Calculated properties

1. BaCaZr2O6 (Cmcm): r2SCAN meta-GGA (remark: doubtful) hole effective mass (harmonic mean over directions) 2.354 m_e
2. β-N4Si3, initial structure: P63/m: GGA-PBEsol unit cell dimension a 7.628 angstrom, c 2.912 angstrom, mass density 3.176 g/cm³, average nearest-neighbor distance 1.737 angstrom, smallest separation between any silicon atom and another atom 1.734 angstrom [lab value: a = 7.608, c = 2.911 Å (β), density = 3200 kg/m³ (β)]
3. tetragonal B2Fe4MnP (I4/mcm), (100) biaxial strain, ε = -4.5%: MS2 total magnetic moment per atom 1.06 μB/atom [lab value: unstrained B2Fe4MnP (alloy, tetragonal Cr5B3 type, I4/mcm): saturation moment per atom = 0.9387 μB (5 K, SQUID magnetometry)]
4. SnTe (tin telluride), sheet, uniaxially strained in-plane by -1.5%, normal to a shortest lattice vector: GGA-PBEsol (remark: doubtful: the k-points may have missed a band edge, or a crossing of bands) VBM depth below vacuum 3.92 eV
5. orthorhombic NbWMo2S8 (niobium tungsten molybdenum sulfide) (Imm2): r2SCAN+D3(BJ) formation energy -1.10 eV/atom
6. HfZr2TiO8 (Pm), +3.6% uniaxial strain along [100]: PBE+U hole effective mass (harmonic mean over directions) 2.622 m_e
7. tetragonal SrAl2PbO6 (strontium aluminum lead oxide) (P4/mmm), under 3 GPa: GGA-PBEsol average DOS within approximately ±0.2 eV of the Fermi level 0.533 states/eV per atom
8. GeBi3InTe7 (P3m1): HSE06@PBE calculated band gap 0.46 eV
9. monoclinic BiCl (bismuth chloride) (C2/m): DFT-LDA me* 0.15 m_e
10. TiSi2O6 (C222), C222 order with 33% unlike pairs: MACE-MPA-0 (machine-learned potential) volume 15.9 Å^3/atom
11. orthorhombic CCrN2W2 (Amm2): GGA-PBE (remark: doubtful: it includes the strain energy of another functional's geometry) formation energy -0.28 eV/atom
12. SrMn3V4O12 (Im-3): GGA-PBE total magnetic moment per atom 0.95 μB/atom
13. Sc3Al2GaN6 (R3): PET-OMAD-S (machine-learned potential) K0 159 GPa
14. orthorhombic In8SSeTe6 (Cmm2), +2% strain applied along the [001] axis: GGA-PBE (remark: doubtful: the gap is so narrow that the bands may be crossed or inverted) calculated band gap 0.10 eV
15. monoclinic MoVTi2Se8 (molybdenum vanadium titanium selenide) (P2/m): r2SCAN meta-GGA total magnetic moment per atom 0.21 μB/atom
16. ZrN (P63/mmc), -0.5% uniaxial strain along [0001]: r2SCAN meta-GGA lowest ω_opt(Γ) (< 0 if imaginary) 130.4 cm-1
17. cubic AlSb (aluminum antimonide) (F-43m), under 0.5 GPa: GGA-PBE enthalpy difference with respect to wurtzite -7.87 meV/atom
18. trigonal S2Se2SnTi (P3m1): DFT-LDA volume 21.0 Å^3/atom
19. ThGeO4 (I41/a), +1.5% biaxial strain in the (001) plane: r2SCAN meta-GGA me* 0.65 m_e
20. PbAs2Se2Te2 (R-3m): DFT-LDA GH 28.17 GPa, VRH Young's modulus 69.76 GPa, elastic modulus C11 106.3 GPa, elastic modulus C12 25.26 GPa, elastic modulus C13 28.86 GPa, elastic modulus C33 47.97 GPa
21. SnS, sheet: revPBE VBM depth below vacuum 4.35 eV
22. cubic Zr3N4 (zirconium nitride) (I-43d): GGA-PBE formation energy -1.38 eV/atom
23. hexagonal intermetallic MgPb (P63/mmc): r2SCAN meta-GGA calculated band gap 0.00 eV
24. NaLi3C2O6 (C2/m), at 12 GPa: SevenNet-l3i5 (machine-learned potential) volume 8.4 Å^3/atom
25. hexagonal VNiSi (vanadium nickel silicide) (P-62m): PET-OMat-S (machine-learned potential) (remark: not the ground state; without LO-TO splitting) highest optical phonon frequency at Γ 419 cm-1
26. monoclinic LiCuO2 (lithium copper oxide) (C2/m): SCAN calculated band gap 0.83 eV
27. Pt2NCl (P-4m2), +0.8% biaxial strain in the (001) plane: GGA-PBE volume 15.9 Å^3/atom
28. cubic perovskite BaO3Zr, (001) biaxial strain, ε = -1.5%: GW (G0W0 from PBEsol) calculated band gap 4.68 eV [lab value: unstrained BaO3Zr (perovskite, Pm-3m): band gap = 5.0 eV (powder, optical spectroscopy)]
29. monoclinic intermetallic TaW2Mo2 (C2/m), (001)-plane biaxial strain: +1.6%, cell clamped out of plane: r2SCAN meta-GGA average nearest-neighbor distance 2.765 angstrom, min. Mo–1NN distance 2.763 angstrom, largest Mo–ligand distance in the first coordination shell 2.856 angstrom
30. rhombohedral C5Si4Zr (R3m): PET-OMat-S (machine-learned potential) formation energy -0.11 eV/atom
31. KBaHfNbO6 (F-43m): DFT-LDA (remark: doubtful: it includes the strain energy of another functional's geometry) formation energy -3.35 eV/atom
32. tetragonal EuVSe4 (europium vanadium selenide) (I41/amd): GGA-PBEsol mass density 5.120 g/cm³, average nearest-neighbor distance 2.364 angstrom, unit cell dimension a 9.459 angstrom, c 7.523 angstrom, average distance from the Se site to the atoms in its nearest-neighbour shell 2.244 angstrom